Computed values

Ti2MoGe2Si4 (C222), +1.5% (100) biaxial strain / DFT (r2SCAN) / theoretical band gap 0.0 eV
Mo3S4Se2 (Cm), -1.5% (001) biaxial strain / PET-OMat-S+D3(BJ) (machine-learned potential) / volume 18 Å³ per atom
In3GaAl4SbAs7 (Pm), +2.4% biaxial strain in the (100) plane / PET-OMat-S (machine-learned potential) / energy relative to the unstrained cell 8.888 meV/atom / mean in-plane stress, positive in tension 2.209 GPa
MoP2 (Cmc21), ε_[100] = +1.5%, uniaxial / hybrid DFT (HSE06) / theoretical band gap 0.0 eV [experiment: unstrained MoP2 (orthorhombic Cmc21): band gap = 0 eV (metallic, no gap)]
Co3Ni5Si4 (P3m1), lattice parameters set to Co3Ni5Ge4 values / BEEF-vdW (remark: doubtful) / net magnetic moment 0.1 μB per atom
CdFe2O4 (Imma) / DFT-PBEsol / net magnetic moment 0.0 μB per atom
Ca2LuPd7P3 (I-4m2) / MACE-MPA-0 (machine-learned potential) / volume 18 Å³ per atom
Ba2Na3Se2Te2 (I4/mmm) / DFT (r2SCAN) / density 4.262 g/cm³ / mean distance to the nearest neighbour 3.010 Å / lattice constant a 5.769 Å / lattice constant c 17.72 Å / mean distance from the Na site to its 4 nearest neighbours 2.961 Å
Ba3In2O6 (I4/mmm), +0.75% uniaxial strain along [100] / PET-OMAD-S (machine-learned potential) / volume 17 Å³ per atom [experiment: unstrained Ba3In2O6 (I4/mmm): volume = 17.33 Å³/atom (diffraction)]
CrPSiO (Pmc21), FM configuration / AM05 / density of states within about 0.4 eV of the Fermi level 0.470 states/eV per atom / spin polarisation near the Fermi level -12.81 % / largest spin moment on one atom 2.993 μB
MoPt2 (Immm) / DFT (r2SCAN) / theoretical band gap 0.0 eV
Sr2MgSe3 (P-3m1) / DFT-PBEsol / theoretical smallest direct gap 2.273 eV
MnCo5Tl6 (Cmmm), +1% biaxial strain in the (001) plane / DFT-PBEsol / lattice constant a 4.497 Å / lattice constant b 13.75 Å / lattice constant c 6.331 Å / density 13.37 g/cm³ / mean distance to the nearest neighbour 2.718 Å / shortest distance from Co to its first shell of neighbours 2.670 Å
InGa2N2Sb (P3m1) / MS-B86bl / density of states within about 0.2 eV of the Fermi level 0.191 states/eV per atom
Sb2OS2 (C2/m) / HSE06+D3 / theoretical band gap 1.9 eV
L12-ordered Fe3Pt, -0.5% (111) biaxial strain / DFT (r2SCAN) / net magnetic moment 2.3 μB per atom [experiment: unstrained Fe3Pt (Cu3Au type, Pm-3m): saturation moment per atom = 2.24 μB (0 K, ordered state)]